15R-ZnS (R3m): calculated and measured properties

Lattice constant a: calculated: PBE 3.849 Å; r²SCAN 3.808 Å; PBEsol 3.787 Å; HSE06 3.835 Å | measured: 3.82 Å (15R, hexagonal axes)
Volume: calculated: optPBE-vdW 20.43 Å³/atom; r²SCAN 19.57 Å³/atom; BLYP 21 Å³/atom; r2SCAN+rVV10 19.35 Å³/atom; Stillinger-Weber (force field) 19.75 Å³/atom; MACE-MPA-0 (machine-learned potential) 20.26 Å³/atom; HSE06+D3 19.24 Å³/atom; AM05+U 18.91 Å³/atom; PET-OMAD-S (machine-learned potential) 19.22 Å³/atom; PBE 20.19 Å³/atom; HSE06 19.98 Å³/atom; LDA 18.71 Å³/atom; PBEsol 19.22 Å³/atom; HISS 19.58 Å³/atom | measured: 19.85 Å³/atom (15-layer polytype, diffraction)
Lattice constant c: calculated: PBEsol 46.47 Å; PBE 47.22 Å; HSE06 47.02 Å; r²SCAN 46.74 Å | measured: 46.79 Å (15R, hexagonal axes); 46.8 Å (15R, hexagonal axes); 46.88 Å (15R)